## Cu2NiSe3 [P-6m2], at 4.5 GPa
rVV10 results
remark: doubtful
net spin moment: 0.09 μB per atom

## orthorhombic Mn2SiO5 [#36]
PBE+U results
net spin moment: 1.00 μB per atom

## trigonal Cr2LiIO6 [#162]
PBE+U results
net spin moment: 0.00 μB per atom

## rhombohedral CrAgTe2 [#160], +3% biaxial strain in the (0001) plane
LDA results
net spin moment: 0.76 μB per atom

## rhombohedral SnCdFe3 [#160], -1.5% biaxial strain in the (0001) plane
PBE results
net spin moment: 1.27 μB per atom

## orthorhombic MnVB [#69]
PBEsol results
net spin moment: 0.13 μB per atom

## cubic FeBaO3, -1% biaxial strain in the (001) plane
PBE results
net spin moment: 0.70 μB per atom
lab value: unstrained FeBaO3 (cubic perovskite, Pm-3m): saturation moment per atom 0.7 μB (powder, in a saturating field, magnetisation)

## rhombohedral MnCdO2 [#166], +2.4% biaxial strain in the (0001) plane, other dimensions held
PBEsol results
net spin moment: 1.24 μB per atom